| formula | space group | case | method | remark | theoretical band gap [eV] | expt. |
|---|---|---|---|---|---|---|
| PtPb4C4Sn | P3m1 | - | PBE | - | 0.00 | - |
| tetragonal TiVFe2 intermetallic | P4/mmm | +1% biaxial strain parallel to (001) | PBEsol | - | 0.00 | - |
| GeSi2O6 | C222 | +1.5% biaxial strain in the (001) plane | HSE06@PBE | - | 6.51 | - |
| B1 PbTe | - | - | HSE06 | - | 1.08 | band gap 0.29 eV (cubic, 300 K) |
| orthorhombic tantalum iridium oxide TaIrO4 | Cmmm | - | r2SCAN | - | 0.00 | - |
| Sc2InN3 | C2/m | - | revPBE | - | 1.06 | - |
| rhombohedral GeSi3 | R3m | +4.5% biaxial strain parallel to (0001) | HSE06@PBE | doubtful: a single step from semilocal orbitals may not be sound here | 0.32 | - |
| trigonal cadmium zinc sulfide Cd5ZnS6 | P3m1 | biaxially strained by +1% in the (0001) plane, cell otherwise fixed | PBE | - | 1.04 | - |
| rhombohedral strontium aluminum zirconium oxide SrAl2ZrO6 | R32 | - | HSE06@PBE | - | 5.54 | - |
| PbCd2S3 | Cc | -3.6% uniaxial strain along [010] | HSE06@PBE | - | 2.45 | - |
| MoSi2C3 | Imm2 | -2.25% uniaxial strain along [100], other dimensions held | r2SCAN | - | 0.00 | - |
| CdZnSe2 | P-4m2 | - | GW (G0W0@PBE) | - | 1.59 | CdZnSe2 (alloy, F-43m): band gap 2.1 eV (experimental value quoted from Adachi's 2009 compilation) |
| trigonal gallium aluminum phosphide Ga5AlP6 | P3m1 | applied [0001]–[1-100] shear of +2.25% | HSE06@PBE | - | 2.08 | - |
| rhombohedral magnesium tin nitride MgSnN2 | R3m | - | HSE06 | - | 0.59 | MgSnN2 (alloy, Fm-3m): band gap 2.3 eV |
| hexagonal tin oxide SnO2 | P6_222 | - | HSE06 | - | 3.66 | SnO2 (rutile, P42/mnm): band gap 3.7 eV |
| tetragonal strontium titanium tin oxide Sr2TiSnO6 | I4/m | under uniaxial strain of +1.6% in the [001] direction | HSE06 | doubtful: the step to a band edge, which was taken from another method's bands, may not hold here | 4.64 | - |